Calculations on rubidium iron molybdate [No. 147] with DFT-PBEsol (remark: not the ground state) yield a largest atomic spin magnetic moment of 3.885 μB. Measurements on it find an ordered moment of 3.9 μB (for Fe).

Calculations on the (110) surface of La5SiTe4 [I4/m] (14.2 Å film) with r²SCAN+SOC yield an electronic density of states near the Fermi level (within about 0.2 eV) of 0.567 states/eV per atom.